DFT results

1. VNbTa2Si2 in Amm2, #38, under an applied pressure of 6 GPa: PET-OMat-S (machine-learned potential) mean atomic volume 15.4 Å³/atom
2. AgCu2Sn in Pm, #6: DFT-r2SCAN mean atomic volume 15.8 Å³/atom
3. CrTaS4, 2D sheet: WC (remark: not the ground state) density of states N(E) averaged over approximately EF ± 0.2 eV 0.499 states/eV per atom, spin polarization near EF 39.21 %, largest atomic spin magnetic moment 2.358 μ_B
4. Ge3C in C2/m, -1% biaxial strain in the (010) plane: DFT-r2SCAN longest Ge–X distance (X = first-shell neighbor) 2.119 Å, strain perpendicular to the (010) plane 0.434 %
5. FeSi-type RuSi in P213, -1.5% uniaxial strain along [111]: DFT-PBE mean atomic volume 13.2 Å³/atom
6. ordered MoS1.5Se0.5 in P3m1, #156: GFN1-xTB (tight binding) (remark: doubtful: it relaxed to a cell whose proportions differ from the given one's by over 8%) calculated direct gap Eg,dir 0.935 eV
7. Sc4Ga3N7 in Cm, #8: PET-OMat-S (machine-learned potential) formation energy per atom -1.10 eV atom⁻¹
8. Ta2O5 in Pmm2, -0.5% uniaxial strain along [100]: DFT-PBE mean atomic volume 12.7 Å³/atom [experimental value: unstrained Ta2O5 (Pmmm): volume 12.73 Å³/atom (diffraction)]
9. Mo3S4Te2, 2D sheet, uniaxial ε = -0.8% along the shortest lattice translation: DFT-PBEsol calculated direct gap Eg,dir 1.608 eV
10. Pt2NiPdGe2Si2 in Pm, #6: AM05 density of states N(E) averaged over approximately EF ± 0.2 eV 0.292 states/eV per atom
11. Cu3Pb in P-6m2, #187: r²SCAN+D3(BJ) density of states N(E) averaged over approximately EF ± 0.2 eV 0.388 states/eV per atom
12. Sc2SbAsSe3Te3, 2D sheet: DFT-PBEsol (remark: doubtful) ionization potential 5.08 eV